DFT results

DFT (PBEsol) run on C2 Ge3 Si3 Sn2 (R3m), -2.4% (0001) biaxial strain finished: atomic volume = 18.4 Å^3/atom
DFT (PBEsol) run on Mn3 Sn1 (I4/mmm), +3.6% (001) biaxial strain finished: atomic volume = 14.1 Å^3/atom; vs expt.: unstrained Mn3 Sn1 (P63/mmc): volume 15.77 Å³/atom (diffraction)
GFN1-xTB (tight binding) run on C2 Ge2 Si3 Sn1 (P3m1) finished: atomic volume = 16.5 Å^3/atom
DFT (PBEsol) run on Hg2 Mg3 S4 Se1 (R3m), -2% (0001) biaxial strain finished: atomic volume = 23.9 Å^3/atom